Simulation summary

Calculations on ZrSiO4 [I41/amd] with rev-vdW-DF2 yield a bulk modulus of 215 GPa. Experiment gives it a bulk modulus of 225 GPa (zircon).
Calculations on Cu (copper) (r2SCAN-optimized structure) with RPA yield a bulk modulus of 154 GPa. Experimentally, it has a bulk modulus of 131 GPa.
With r2SCAN+rVV10, we obtain for delafossite copper(I) chromite a bulk modulus of 177 GPa. When it is measured, the bulk modulus is 156 GPa (delafossite, powder, 298 K, 3rd-order Birch-Murnaghan fit, high-pressure XRD).
Calculations on NH4Cl (ammonium chloride) [P-43m, No. 215] with BLYP yield a bulk modulus of 19 GPa. In experiments on NH4Cl (solid, Pm-3m), the bulk modulus is 17.8 GPa (single crystal, 298 K, from single-crystal elastic constants, cubic).
Calculations on CrAs (chromium monoarsenide) [Pnma, No. 62] with revPBE+D3 yield a bulk modulus of 107 GPa.
With optB86b-vdW, we obtain for cubic nickelous oxide a bulk modulus of 208 GPa. In the lab, it shows a bulk modulus of 191 GPa.
Calculations on C15 yttrium dialuminide with r2SCAN+D4 yield a bulk modulus of 87 GPa. As measured, YAl2 (Fd-3m) has a bulk modulus of 80 GPa.
With r2SCAN0, we obtain for cubic lutetium sesquioxide a bulk modulus of 169 GPa. When it is measured, the bulk modulus is 139.74 GPa (Mn2O3 type, polycrystal, 293 K, adiabatic, 96% dense, resonance).
Calculations on AlB2-type ScB2 [P6/mmm] with DFT (PBE) yield a bulk modulus of 192 GPa. Experiment gives it a bulk modulus of 196 GPa (powder, high-pressure X-ray diffraction).
Calculations on LiF (lithium fluoride) with PBE+D3 yield a bulk modulus of 75 GPa. In the lab, it shows a bulk modulus of 67.1 GPa (rocksalt, 293 K).
With optB86b-vdW, we obtain for Bi12SiO20 (bismuth silicon oxide) [I23, No. 197] a bulk modulus of 64 GPa. Experiment gives it a bulk modulus of 63 GPa (powder, synchrotron X-ray diffraction under pressure).
With r2SCAN+U, we obtain for HoMnO3 (holmium manganite) [P63cm, No. 185] a bulk modulus of 172 GPa.
With MS2, we obtain for matlockite-type BaClF [P4/nmm] a bulk modulus of 46 GPa. In the lab, BaClF (P4/nmm) shows a bulk modulus of 62 GPa.
With rev-vdW-DF2, we obtain for Li2B4O7 (LB4) [I41cd, No. 110] a bulk modulus of 40 GPa.
Calculations on dinickel orthosilicate spinel with r2SCAN meta-GGA yield a bulk modulus of 230 GPa. In experiments on Ni2SiO4 (Fd-3m), the bulk modulus is 214 GPa (γ (spinel), 298 K, isothermal).
With PBEsol, Reuss's bound, as under hydrostatic pressure, we obtain for NaSi3BO8 [P-1] a bulk modulus of 63 GPa. As measured, NaSi3BO8 (P-1) has a bulk modulus of 69.8 GPa (triclinic feldspar, B ordered in T1o, single crystal, 300 K, high-pressure single-crystal X-ray diffraction).